DFT results

With r²SCAN, we obtain for TaVW2 (Pmmm) a ρ_calc of 15.78 g/cc, a mean NN distance of 2.733 angstrom, a cell length a of 3.161 angstrom, a b lattice parameter of 4.459 angstrom, a lattice constant c of 4.476 angstrom and a ⟨d_NN⟩ (V site, 8-fold coordination) of 2.736 angstrom.

Calculations on CaAsO3 (Fm-3m) with PBEsol yield a ρ_calc of 4.636 g/cc, a mean NN distance of 2.048 angstrom, a cell length a of 7.759 angstrom and a ⟨d_NN⟩ (Ca site, 12-fold coordination) of 2.745 angstrom.

In experiments on CsAlO2 (Fd-3m), a = 8.098 Å (diffraction). With PBE, we obtain for CsAlO2 (Fd-3m) a ρ_calc of 4.601 g/cc, a mean NN distance of 2.185 angstrom, a cell length a of 8.213 angstrom and a ⟨d_NN⟩ (Cs site, 20-fold coordination) of 3.465 angstrom.

Calculations on WTaSeTe3 (P3m1) with PBE+D3(BJ) yield a ρ_calc of 9.602 g/cc, a mean NN distance of 2.698 angstrom, a cell length a of 3.504 angstrom, a lattice constant c of 13.44 angstrom and a ⟨d_NN⟩ (Ta site, 6-fold coordination) of 2.770 angstrom.

Calculations on magnesium gallium phosphide (MgGa5P4) (R3m) with LDA yield a ρ_calc of 3.949 g/cc, a mean NN distance of 2.349 angstrom, a cell length a of 3.759 angstrom, a lattice constant c of 51.21 angstrom and a ⟨d_NN⟩ (Mg site, 4-fold coordination) of 2.778 angstrom.

Calculations on Ga4AlNSb4 (Cm) with PBE yield a ρ_calc of 5.258 g/cc, a mean NN distance of 2.414 angstrom, a cell length a of 13.72 angstrom, a b lattice parameter of 4.201 angstrom, a lattice constant c of 10.22 angstrom and a β (conventional cell) of 120.1 deg.

With PBEsol, we obtain for ordered In0.75Ga0.25N (P3m1) a ρ_calc of 6.747 g/cc, a mean NN distance of 2.072 angstrom, a cell length a of 3.448 angstrom, a lattice constant c of 11.24 angstrom and a smallest separation between any gallium atom and another atom of 1.929 angstrom.

With PBE+D3(BJ), we obtain for PbZnNCl (P3m1) a ρ_calc of 5.919 g/cc, a mean NN distance of 2.126 angstrom, a cell length a of 3.583 angstrom, a lattice constant c of 8.125 angstrom and a ⟨d_NN⟩ (Pb site, 3-fold coordination) of 2.345 angstrom.